As measured, CaO6Ta2 (phase not stated) has a band gap of 4.0 eV. When CaO6Ta2 (C2/m, no. 12) is calculated with DFT (LDA), the theoretical E_gap is 4.17 eV.

We ran GLLB-SC on B6AsN5 (P31m) and found that its electron effective mass is 0.41 m_e.

When Ba2O5Sb2 (P21/c, no. 14) is calculated with DFT-HSE06, the theoretical smallest valence-to-conduction band gap at the same k-point is 2.821 eV.

When AlB2As3 (Cm) is calculated with HISS, the theoretical E_gap is 1.19 eV.

We ran DFT-r2SCAN on Al3GaP6Sc2 (P31m, no. 157) and found that its mass density is 2.641 g/cm³, its average nearest-neighbor distance is 2.395 angstrom, its lattice parameter along the a axis is 6.912 angstrom, its unit-cell edge length c is 6.481 angstrom and its average distance d_avg from Sc to the 4 nearest atoms is 2.539 angstrom.

Experimentally, Al0.75Ga0.25N (alloy, wurtzite, P63mc) has a band gap of 5.25 eV (film, 300 K, deep-UV photoluminescence). When Al3GaN4 (P3m1, no. 156) (at 20 GPa) is calculated with DFT (LDA), the theoretical E_gap is 4.03 eV.

We ran AM05 on BaBiO6P (P312, no. 149) and found that its electron effective mass is 0.47 m_e.

When unstrained Pd (Fm-3m) is measured, the volume is 14.71 Å³/atom (diffraction). We ran BLYP on Pd (Fm-3m) (+0.8% uniaxial strain along [111]) and found that its volume per atom is 16.3 A^3/atom.

When BiNaSSe (R3m, no. 160) is calculated with DFT-PBEsol, the ε(0) is 38.4.

When AlOSr3 (Pm-3m, no. 221) is calculated with DFT-HSE06, the volume per atom is 27.7 A^3/atom.

When HfSi5C6 (R3) (+3% biaxial strain in the (0001) plane, other dimensions held) is calculated with DFT-PBEsol, the theoretical E_gap is 1.18 eV.

We ran MACE-MPA-0 (machine-learned potential) on PPt3Y (I4mm, no. 107) and found that its volume per atom is 17.6 A^3/atom.

We ran TPSS on TaNi (P4/mmm) and found that its volume per atom is 14.1 A^3/atom.

When Mn2O6SbSc (R3, no. 146) is calculated with DFT-r2SCAN (remark: not the ground state), the volume per atom is 11.6 A^3/atom.

We ran DFT-r2SCAN on AlGaIn2Se4 (P1, no. 1) and found that its electron effective mass is 0.28 m_e.

We ran DFT-PBEsol on CuRuSc2 (P4/mmm, no. 123) and found that its polycrystalline P-wave velocity is 5.576 km s⁻¹, its transverse elastic wave velocity in the polycrystal is 2.939 km s⁻¹ and its θ_D^el is 386.9 K.